La3BeCrS7 [P63]; r2SCAN meta-GGA; quadrupole coupling size (Be): 0.046 MHz; highest NQR line (Be): 0.023 MHz; field gradient Vzz (Cr): -0.87 ×10²¹ V/m²; field gradient's asymmetry (Cr): 0.00; quadrupole coupling size (Cr): 3.17 MHz; highest NQR line (Cr): 1.58 MHz
orthorhombic HfGaGe [Cmcm]; r2SCAN meta-GGA; quadrupole coupling size (Ga): 12.5 MHz; highest NQR line (Ga): 6.39 MHz; field gradient Vzz (Ge): 16.4 ×10²¹ V/m²; field gradient's asymmetry (Ge): 0.30; quadrupole coupling size (Ge): 77.6 MHz; highest NQR line (Ge): 12.8 MHz
scheelite-type NaIO4 [I41/a]; r2SCAN meta-GGA; quadrupole coupling size (I): 25.7 MHz; highest NQR line (I): 7.71 MHz; field gradient Vzz (O): 19.1 ×10²¹ V/m²; field gradient's asymmetry (O): 0.07; quadrupole coupling size (O): 11.8 MHz; highest NQR line (O): 3.54 MHz; vs measured: NQR frequency 13.285 MHz (for I, for ¹²⁷I, at 18 K, by nuclear quadrupole resonance)
tetragonal Ti2Fe2Co2GaAl [P-4m2]; r2SCAN meta-GGA; quadrupole coupling size (Al): 0.154 MHz; highest NQR line (Al): 0.046 MHz
rhombohedral Tl2ScInBr6 [R-3]; r2SCAN+rVV10; quadrupole coupling size (Br): 78.6 MHz; highest NQR line (Br): 39.6 MHz
orthorhombic Rb2SrF4 [Pbca]; r2SCAN meta-GGA; quadrupole coupling size (Sr): 15.9 MHz; highest NQR line (Sr): 2.53 MHz
Ba2Au3Sn4Bi [P-4m2]; r2SCAN meta-GGA; quadrupole coupling size (Bi): 417 MHz; highest NQR line (Bi): 69.6 MHz
tetragonal LaIrGeP [P4/nmm]; r2SCAN meta-GGA; quadrupole coupling size (Ge): 10.5 MHz; highest NQR line (Ge): 1.76 MHz; field gradient Vzz (P): 5.63 ×10²¹ V/m²; field gradient's asymmetry (P): 0.00
monoclinic RbLuGeS3 [P21/m]; r2SCAN+rVV10; quadrupole coupling size (Lu): 184 MHz; highest NQR line (Lu): 38.6 MHz; field gradient Vzz (Ge): -9.62 ×10²¹ V/m²; field gradient's asymmetry (Ge): 0.23; quadrupole coupling size (Ge): 45.6 MHz; highest NQR line (Ge): 7.56 MHz
orthorhombic Ra2GdCu2CoO7 [Pmmm]; r2SCAN+U; quadrupole coupling size (Co): 123 MHz; highest NQR line (Co): 25.7 MHz
La3Co [P63/mcm]; r2SCAN meta-GGA; quadrupole coupling size (Co): 4.39 MHz; highest NQR line (Co): 0.919 MHz
hexagonal ZrRuAs [P-62m]; r2SCAN meta-GGA; quadrupole coupling size (Ru): 44.6 MHz; highest NQR line (Ru): 12.3 MHz